First-principles data

According to BEEF-vdW, substitutional Zn on the Co site (11-fold site) in MnCo5Ge3 in P6_3/mcm (on 1 of 20 sublattice sites) (remark: not the ground state) has a largest local magnetic moment (spin contribution) of 2.829 μB. According to vdW-DF-cx, Cs2MoCl4Br2 in I4/mmm has a largest local magnetic moment (spin contribution) of 1.598 μB. According to r2SCAN, perovskite ScVO3 (001) (5.0 Å slab) (remark: doubtful: the result may have an error that comes from the set-up or the analysis) has a largest local magnetic moment (spin contribution) of 1.496 μB. According to HSE03, Ni2Ge3O8 in C2/m has a largest local magnetic moment (spin contribution) of 1.738 μB. According to r2SCAN, a neutral vanadium-on-Ac antisite defect in AcZn2VN4 in I-42m (cell size N_atoms = 32) (remark: doubtful) has a largest local magnetic moment (spin contribution) of 1.452 μB. According to r2SCAN, GdCuS2 (110) in P2_1/c (9.3 Å slab) has a largest local magnetic moment (spin contribution) of 7.002 μB. According to rev-vdW-DF2+U, Cd4Sn8Zn4O15N in Cm (remark: doubtful) has a largest local magnetic moment (spin contribution) of 0.001 μB. At the r2SCAN level, BaCrSn2F8 in P-1 shows a largest local magnetic moment (spin contribution) of 3.144 μB. According to r2SCAN, RbTbS2 in R-3m has a largest local magnetic moment (spin contribution) of 5.944 μB. At the BEEF-vdW level, BaMo2F8 in Immm (remark: not the ground state) shows a largest local magnetic moment (spin contribution) of 2.576 μB. At the PBEsol level, scheelite-type ErVO4 (001) (11.0 Å slab) shows a largest local magnetic moment (spin contribution) of 2.889 μB. At the SCAN+rVV10 level, CmO2 in Fm-3m shows a largest local magnetic moment (spin contribution) of 6.185 μB. According to HLE17, substitutional Re on the In site in perovskite LaInO3 (on 1 of 8 sublattice sites) (remark: doubtful: differences from other cells or methods may come from unequal k-meshes, smearings or other settings) has a largest local magnetic moment (spin contribution) of 1.855 μB. According to WC, Rb2AgFeF6 in Fm-3m (remark: not the ground state) has a largest local magnetic moment (spin contribution) of 4.029 μB. According to r2SCAN, a sheet of MnPt2Se6 has a largest local magnetic moment (spin contribution) of 3.370 μB. At the HSE06 level, AcCuTeO6 (11-20) in P312 (10.4 Å slab) shows a largest local magnetic moment (spin contribution) of 1.094 μB. At the PBEsol+SOC level, CuC4N6 in P4_2/mnm shows a largest local magnetic moment (spin contribution) of 0.637 μB and a maximum absolute local orbital moment of 0.035 μB. Experiment gives CuC4N6 (Pnnm) an ordered moment of 1.05 μB (powder, for Cu). At the rev-vdW-DF2+U level, Rb4K2Fe2O5 in Cm shows a largest local magnetic moment (spin contribution) of 3.666 μB. At the r2SCAN level, the (001) surface of LiCrGe2O6 in C2/c (5.1 Å film) shows a largest local magnetic moment (spin contribution) of 2.446 μB. According to PBEsol, BaMnWO6 (11-20) in P312 (5.1 Å slab) has a largest local magnetic moment (spin contribution) of 2.244 μB. According to AM05, MnGeO3 in C2/c (remark: not the ground state) has a largest local magnetic moment (spin contribution) of 4.460 μB. Experimentally, it has an ordered moment of 4.29 μB (for Mn, 4 K, neutron powder diffraction). According to LDA, Sc15SnO24 in C2 has a largest local magnetic moment (spin contribution) of 0.578 μB. At the r2SCAN+rVV10 level, MgSnCoF6 (11-20) in P312 (5.3 Å slab) shows a largest local magnetic moment (spin contribution) of 2.610 μB. At the HSE06 level, WCrO4 (010) in Cmmm (6.7 Å slab) (remark: not the ground state) shows a largest local magnetic moment (spin contribution) of 2.946 μB.